Simulation summary

Mg1 Sc1 Zr2(1 1 0) surface in P4mm, t_film = 4.5 Å / HSE03 (remark: doubtful: it includes the strain energy of another functional's geometry) / surface formation energy 1.3 J/m2
Al6 As6 Ga1 P1 in R3m, neutral P self-interstitial, supercell size: 42 atoms / r2SCAN+rVV10 (remark: doubtful: the moment doesn't fit the electron count, so bands are partly filled on this k-mesh) / net μ_spin per cell 0.876 μB / largest atomic spin magnetic moment 0.248 μB
Nb1 P2 Si2 Ta1 in P4mm, neutral Ta monovacancy, supercell size: 24 atoms / DFT-PBEsol / electronic density of states near the Fermi level (within about 0.4 eV) 0.259 states/eV per atom
In1 S1 Y3(1 0 0) surface in Cmcm, t_film = 7.8 Å / DFT-HSE06 / calculated band gap 0.0 eV
Cr1 Mo4 Ta3(1 1 0) surface in P4/mmm, t_film = 8.9 Å / SevenNet-0 (machine-learned potential) / surface formation energy 2.5 J/m2
Hf1 N1 Zr2 in Cmc21 / MACE-MPA-0 (machine-learned potential) / Hill shear modulus 56.53 GPa / E_Hill 149.2 GPa / Voigt-Reuss-Hill Poisson ratio ν_VRH 0.319 / longitudinal sound velocity vl (polycrystalline) 4.955 km s⁻¹ / vt (polycrystal) 2.553 km s⁻¹ / Debye temperature ΘD from the average sound velocity 325.1 K
Ca1 Ni1 Si2 in C2/c, As on the Si site (4-fold site), on 1 of 16 sublattice sites / DFT-PBEsol / electronic density of states near the Fermi level (within about 0.4 eV) 0.399 states/eV per atom
Ge6 Si1 Sn1 in Amm2, neutral Ge on the Sn site, 32-atom cell, chemical potentials of the pure elements / SCAN+rVV10 (remark: doubtful: it includes the strain energy of another functional's geometry) / formation enthalpy -0.3 eV
Al1 Cd1 S1 Sb1 in R3m / DFT-r2SCAN / volume 27 A^3/atom
chalcopyrite CdSnAs2 in I-42d, Zr substituting for Sn, 12.5% Zr / DFT-PBEsol / calculated E_gap (HOMO-LUMO) 0.000 eV
Co1 Cu3 Zr4 in Pmm2, neutral Zr on the Co site, supercell size: 32 atoms / HSE03 / electronic density of states near the Fermi level (within about 0.4 eV) 0.837 states/eV per atom
CoNi3 in C2/m / DFT (LDA) / electronic density of states near the Fermi level (within about 0.4 eV) 1.391 states/eV per atom / spin polarization near EF -55.44 % / largest atomic spin magnetic moment 1.620 μB [experiment: CoNi3 (alloy, Fm-3m): ordered moment 1.9 μB (for Co, neutron diffuse scattering)]
Hf1 N3 V1 Zr1(0 1 0) surface in Imm2, t_film = 6.7 Å / DFT-PBEsol / surface formation energy 1.5 J/m2
Ru2 Ti3(1 1 0) surface in P4/mmm, t_film = 6.5 Å / DFT-PBEsol / E_vac − EF 4.5 eV
Au12 Cu1 In3 in P4/mmm, Pb on the In site (site 1 of 2), on 1 of 6 sublattice sites / DFT-HSE06 / electronic density of states near the Fermi level (within about 0.4 eV) 0.274 states/eV per atom
CsCl-type ruthenium aluminide / DFT-r2SCAN / electronic density of states near the Fermi level (within about 0.4 eV) 0.729 states/eV per atom